DFT results

MnN (space group I4/mmm, #139), under biaxial strain of -2% in the (100) plane; r2SCAN meta-GGA; volume per atom: 9 Å^3/atom
KSeO4 (space group P-1), +0.75% uniaxial strain along [100]; DFT (PBEsol); volume per atom: 18 Å^3/atom
Re3S3SeTe2 (space group Cm, #8); r2SCAN+D3(BJ); volume per atom: 21 Å^3/atom
Au2Lu (space group P6/mmm, #191), under uniaxial strain of +1.2% in the [0001] direction; WC; volume per atom: 20 Å^3/atom
TiGeO4 (space group Cmmm); SCAN; volume per atom: 10 Å^3/atom
W2Ta (space group Fd-3m, #227); PET-MAD-S 1.6 (machine-learned potential); volume per atom: 17 Å^3/atom
C12H36Cl12O6S6Tc3 (space group P-1, #2); r2SCAN+rVV10; volume per atom: 13 Å^3/atom
LaBiIn2O6 (space group Pmn21), +0.5% biaxial strain in the (010) plane; DFT (PBEsol); volume per atom: 14 Å^3/atom
rhombohedral perovskite CrLaO3; r2SCAN meta-GGA; volume per atom: 12 Å^3/atom [lab value: volume 11.79 Å³/atom (diffraction)]
Co5MnSb (space group P4/mmm, #123); r2SCAN meta-GGA (remark: doubtful: it relaxed to a cell whose proportions differ from the given one's by over 8%); volume per atom: 14 Å^3/atom
ordered Sr0.5Ca0.5Co2O2 (space group I422, #97); r2SCAN+rVV10; volume per atom: 15 Å^3/atom
Ta2O5 (space group Pmmn, #59), under uniaxial strain of +1% in the [100] direction; PET-OMat-S+D3(BJ) (machine-learned potential); volume per atom: 14 Å^3/atom [lab value: unstrained Ta2O5 (Pmmm): volume 12.73 Å³/atom (diffraction)]
InCuAu2 (space group I4/mmm, #139); HSE06 hybrid DFT; volume per atom: 17 Å^3/atom
RhIn3 (space group P42/mnm), +2.25% biaxial strain in the (110) plane; DFT (PBEsol); volume per atom: 22 Å^3/atom
InScTe2 (space group P-3m1, #164); DFT-LDA; volume per atom: 28 Å^3/atom
Pd4Pt2La2B (space group I4/mmm, #139), under biaxial strain of -1% in the (001) plane; r2SCAN meta-GGA; volume per atom: 17 Å^3/atom
Tl2GeSe3 (space group P-1, #2), under biaxial strain of -1.5% in the (001) plane; r2SCAN meta-GGA; volume per atom: 30 Å^3/atom
C8H5ClN4 (space group P-1, #2), at a pressure of 1.5 GPa; r2SCAN+D3(BJ)-ATM; volume per atom: 10 Å^3/atom [lab value: C8H5ClN4 (P-1) at ambient pressure: volume 11.48 Å³/atom (187 K, diffraction)]
massicot (PbO); r2SCAN+D3(BJ); volume per atom: 19 Å^3/atom [lab value: volume 19.30 Å³/atom (diffraction)]
ordered Ba0.5Sr0.5Al2O4 (space group P-31m, #162); r2SCAN meta-GGA; volume per atom: 14 Å^3/atom
In2Al4As5Sb (space group P3m1); PET-OMat-S (machine-learned potential); volume per atom: 27 Å^3/atom
MgTl2CdF6 (space group P4/mmm), at 12 GPa; PET-MAD-S 1.6 (machine-learned potential); volume per atom: 14 Å^3/atom
Sn2NbSe2S4 (space group C2/m, #12), under biaxial strain of +0.75% in the (001) plane; r2SCAN+D3(BJ); volume per atom: 24 Å^3/atom
SbAuF6 (space group Fm-3m, #225); DFT (PBEsol); volume per atom: 20 Å^3/atom